Computed values

Task: estimate the LDA result for Al2SeS in R3m.
Answer: electron band mass 0.43 m0

Q: What does LDA give for C2Cl16Si6 in P-1 (1.5 GPa)?
A: The calculated band gap Eg is 4.29 eV.

Task: estimate the PBEsol result for HfRu6Sn in P4/mmm.
Answer: crystallographic density Dx 12.62 g/cm³, average nearest-neighbor distance 2.747 Å, lattice constant a 3.885 Å, unit-cell edge length c 7.874 Å and average Ru-site bond length (12 nearest neighbors) 2.760 Å

Q: What does r²SCAN give for Mg3Hg2SeTe4 in R3m (+2% biaxial strain parallel to (0001))?
A: The electron band mass is 0.08 m0.

Task: estimate the PBEsol result for PtPdAgGa in P4mm.
Answer: incompressibility 174 GPa

Task: estimate the HSE06 result for Zr2FeIr2CoAl2 in P-4m2.
Answer: heat of formation -0.82 eV atom⁻¹

Task: estimate the r2SCAN+D4 result for C8H7BrO2 in P-1 (at 8 GPa) (remark: doubtful).
Answer: hole effective mass mh* harmonically averaged over directions 1.821 m0

Q: What does HSE06 give for LiHfRhSn in F-43m (remark: doubtful)?
A: The electron band mass is 2.08 m0.

Q: What does r²SCAN give for ZrTa5C4 in P3m1?
A: The crystallographic density Dx is 12.73 g/cm³, the average nearest-neighbor distance is 2.186 Å, the lattice constant a is 3.171 Å, the unit-cell edge length c is 15.63 Å and the avg. 1NN shell distance (Ta site) is 2.210 Å.

Task: estimate the PBEsol result for Pd8Ag in I4/mmm (+1.2% biaxial strain parallel to (001)).
Answer: volume 14.8 Å3/atom

Task: estimate the PBEsol result for Mo4WAl in C2/m (+2% biaxial strain parallel to (001)).
Answer: DOS near EF (about ±0.2 eV) 0.604 states/eV per atom, energy relative to the unstrained structure 16.18 meV atom⁻¹ and mean biaxial stress (tension positive) 8.145 GPa

Task: estimate the sX-LDA result for AgCu2PTe4 in Aem2.
Answer: calculated band gap Eg 0.00 eV

Q: What does HSE06 give for Ta3MoN2 in P3m1?
A: The DOS near EF (about ±0.4 eV) is 0.436 states/eV per atom.

Q: What does evGW0@r2SCAN give for Ba2PbO2S2 in P21/m (lattice parameters set to Ba2GeO2S2 values)?
A: The calculated band gap Eg is 2.12 eV.

Task: estimate the LAK result for TaHf2Cr4Mo in Pmmm (remark: doubtful: it includes the strain energy of another functional's geometry).
Answer: heat of formation 0.66 eV atom⁻¹

Task: estimate the PBEsol result for Ba2IrAu in R3m (+2.4% biaxial strain parallel to (0001)) (remark: doubtful: the average over energy may be far from the value at the Fermi level itself, and can even change the other way).
Answer: DOS near EF (about ±0.2 eV) 0.671 states/eV per atom

Task: estimate the r2SCAN+D3(BJ) result for 3R-TaSe2.
Answer: lattice constant a 3.447 Å, unit-cell edge length c 19.30 Å, crystallographic density Dx 8.497 g/cm³, average nearest-neighbor distance 2.591 Å, minimum first-shell distance around Ta 2.590 Å and maximum distance from Ta to its first-shell neighbors 2.593 Å
Experimentally, it has a = 3.431, c = 19.121 Å (3-layer polytype, 3 K, neutron powder diffraction) and a density of 8.6 g/cm³ (3R).

Task: estimate the optPBE-vdW result for MgSn3PbSe5 in Cm.
Answer: volume 27.6 Å3/atom

Q: What does MS2 give for HfZrGe2O8 in Pm?
A: The hole effective mass mh* harmonically averaged over directions is 2.289 m0.

Task: estimate the HSE06+D3 result for In4Ga2Se5S in P3m1 (+1.2% uniaxial strain along [1-100]).
Answer: calculated band gap Eg 1.25 eV

Q: What does PET-OMat-S (machine-learned potential) give for ZrGe2 in P6222?
A: The volume is 18.5 Å3/atom.
Experiment gives ZrGe2 (Cmcm) a volume of 17.78 Å³/atom (diffraction).

Q: What does PET-OMAD-S (machine-learned potential) give for Bi4SnTe4 in C2/m?
A: The volume is 33.5 Å3/atom.

Q: What does r²SCAN give for LiMgIr4Sn4 in Pmm2 (-0.75% biaxial strain in the (001) plane)?
A: The volume is 18.4 Å3/atom.

Q: What does OFR2 give for HfTi3C2N2 in R-3m?
A: The volume is 10.3 Å3/atom.